First-principles data

Q: What does WC give for PtPd$_{2}$Tl (P4/mmm) (+1.6% biaxial strain in the (001) plane)?
A: The electronic density of states near the Fermi level (within about 0.2 eV) is 0.826 states/eV per atom and the mean carrier speed at the Fermi energy is 3.393 10⁵ m/s.

Q: What does vdW-DF-C09 give for InGa6N4Sb3 (Cm)?
A: The electronic density of states near the Fermi level (within about 0.4 eV) is 0.234 states/eV per atom.

Task: estimate the HSE06 result for WCu$_{8}$ (I4/mmm) (on the lattice of WNi8).
Answer: electronic density of states near the Fermi level (within about 0.2 eV) 0.369 states/eV per atom

Q: What does r2SCAN give for Y$_{4}$As$_{3}$ (R-3m) (at 4 GPa)?
A: The lattice parameter along the a axis is 4.027 angstrom, the c-axis length is 37.90 angstrom, the mass per unit volume is 5.432 g/cm^3 and the average nearest-neighbor distance ⟨d$_{NN}$⟩ is 2.802 angstrom.

Task: estimate the optPBE-vdW result for Ce$_{2}$CuRh$_{5}$B$_{2}$ (I4/mmm).
Answer: total magnetic moment per atom 0.08 μB/atom

Task: estimate the PBEsol+SOC result for Hf2VAl (P4/mmm).
Answer: electronic density of states near the Fermi level (within about 0.2 eV) 1.145 states/eV per atom, maximum spin magnetic moment on a single atom 0.730 Bohr magnetons and largest magnitude of the atomic orbital moment μ$_{L}$ 0.075 Bohr magnetons

Task: estimate the rev-vdW-DF2 result for Li2BiSbS2Cl4 (Amm2).
Answer: photon energy at which the absorption coefficient reaches 10 μm⁻¹ 2.898 eV, optical reflectance for 589 nm light 24.64 %, 589 nm refractive index 2.971, k (589 nm) 0.031, 193 nm refractive index 0.851 and k (193 nm) 1.441

Q: What does r2SCAN give for YNiAl$_{3}$ (Pnma) (-0.75% uniaxial strain along [010])?
A: The electronic density of states near the Fermi level (within about 0.4 eV) is 0.420 states/eV per atom, the E$_{strain}$ is 0.555 meV atom⁻¹ and the stress along the uniaxial loading direction (positive for tension) is -1.258 GPa.

Task: estimate the HSE06 result for CsKMgPb (Ama2).
Answer: theoretical lowest direct band-gap energy E$_{dir}$ 0.437 eV

Task: estimate the optB88-vdW result for CsAgBr$_{2}$ (P4/nmm).
Answer: average electron effective mass 0.27 m_e

Q: What does PBEsol give for argyrodite Li$_{6}$PO$_{5}$Cl?
A: The Hill-averaged shear modulus G$_{H}$ is 21.28 GPa, the Hill Young's modulus E$_{H}$ is 57.54 GPa, the elastic modulus C$_{11}$ is 103.4 GPa, the elastic modulus C$_{12}$ is 45.48 GPa and the elastic modulus C$_{44}$ is 17.28 GPa.

Task: estimate the PBEsol result for Li$_{3}$SbO$_{4}$ (P-43n).
Answer: formation energy per atom -1.72 eV atom⁻¹

Task: estimate the PET-OMat-S (machine-learned potential) result for Hf$_{2}$Co$_{2}$SiGe$_{3}$ (Amm2).
Answer: Hill-averaged shear modulus G$_{H}$ 37.65 GPa, Hill Young's modulus E$_{H}$ 104.2 GPa, Poisson's ratio (Voigt–Reuss–Hill average) 0.383, longitudinal sound velocity v$_{l}$ (polycrystalline) 4.558 km/s, transverse sound velocity v$_{t}$ of the polycrystalline aggregate 1.983 km/s and Debye characteristic temperature from elastic data 266.7 K

Task: estimate the HSE06 result for KB$_{2}$AsO$_{6}$ (R-3).
Answer: atomic volume 11.6 Å³/atom

Task: estimate the r²SCANh result for C$_{10}$H$_{6}$S$_{2}$ (P-1).
Answer: theoretical band-gap energy 3.33 eV

Task: estimate the PBEsol result for ZrAl$_{2}$ (P6$_{2}$22) (on the lattice of ZrSi2).
Answer: theoretical band-gap energy 0.00 eV
Measurements on unstrained ZrAl2 (P63/mmc) find a band gap of 0 eV (a metal, no gap).

Task: estimate the HSE06+D3 result for ScHI$_{2}$ (R3m) (+1.5% shear strain between [1-100] and [0001]).
Answer: average nearest-neighbor distance ⟨d$_{NN}$⟩ 2.576 angstrom, smallest first-neighbour distance of iodine 2.965 angstrom and first-shell I bond distance (max.) 2.968 angstrom

Task: estimate the PET-OMAD-S (machine-learned potential) result for Ti$_{2}$Ir (Fd-3m) (+2.4% biaxial strain in the (111) plane).
Answer: E$_{strain}$ 11.89 meV atom⁻¹ and average in-plane normal stress (+ tensile, − compressive) 4.867 GPa

Task: estimate the HSE06 result for Au$_{2}$CdSiS$_{3}$Se (Cm).
Answer: theoretical lowest direct band-gap energy E$_{dir}$ 1.838 eV and median photon energy hν for optical transitions 6.092 eV

Task: estimate the r²SCAN+rVV10 result for MgSn$_{3}$O$_{4}$ (I4mm).
Answer: average electron effective mass 0.46 m_e

Q: What does PBEsol give for In$_{2}$AlP$_{3}$ (C2/m)?
A: The atomic volume is 19.1 Å³/atom.

Q: What does optB88-vdW give for Y$_{2}$Pt$_{10}$Al$_{3}$Ga (Amm2) (remark: doubtful: it includes the strain energy of another functional's geometry)?
A: The formation energy per atom is -1.01 eV atom⁻¹.

Task: estimate the HSE06 result for CuMnO$_{2}$ (P-1) (+1% uniaxial strain along [100]).
Answer: maximum spin magnetic moment on a single atom 3.774 Bohr magnetons, E$_{strain}$ 0.769 meV atom⁻¹ and stress along the uniaxial loading direction (positive for tension) 2.486 GPa
When unstrained CuMnO2 (triclinic low-temperature crednerite (C-1 setting), P-1) is measured, the ordered moment is 3.03 μB (for Mn, 4 K, neutron powder diffraction).

Task: estimate the r2SCAN result for Hf$_{2}$ZrCrN$_{4}$ (Pmmm).
Answer: formation energy per atom -1.61 eV atom⁻¹

Task: estimate the HSE06 result for AgAlS2 (Amm2).
Answer: theoretical band-gap energy 0.79 eV
As measured, AgAlS2 (chalcopyrite, I-42d) has a band gap of 3.13 eV.

Q: What does LMBJ give for Li$_{2}$MoTe$_{4}$ (I-42m) (remark: doubtful: the gap is so narrow that the bands may be inverted)?
A: The harmonic average of the effective mass of holes over crystal directions is 0.746 m_e.

Task: estimate the HSE06+D3 result for AlGa3Te3Se (Cm) (-1% biaxial strain in the (001) plane).
Answer: first-shell Ga bond distance (max.) 2.635 angstrom and perpendicular strain ε$_{⊥}$ along the (001) normal 0.559 %

Q: What does PBEsol give for EuRh$_{2}$ (Fd-3m) (-3.6% biaxial strain in the (001) plane, other dimensions held)?
A: The average nearest-neighbor distance ⟨d$_{NN}$⟩ is 2.709 angstrom, the smallest first-neighbour distance of europium is 3.010 angstrom and the first-shell Eu bond distance (max.) is 3.173 angstrom.

Q: What does LDA give for La2ScGaO6 (C2/m)?
A: The harmonic average of the effective mass of holes over crystal directions is 1.231 m_e.

Task: estimate the HSE06 result for PbHg$_{3}$Te$_{4}$ (I-42m) (remark: doubtful).
Answer: average electron effective mass 0.20 m_e

Q: What does PBEsol give for CuMg5 (P4/mmm) (remark: doubtful)?
A: The electronic density of states near the Fermi level (within about 0.2 eV) is 0.382 states/eV per atom.

Q: What does r2SCAN give for SrPd$_{2}$In (Pmma) (-1% biaxial strain in the (001) plane)?
A: The first-shell Pd bond distance (max.) is 3.417 angstrom and the perpendicular strain ε$_{⊥}$ along the (001) normal is 0.785 %.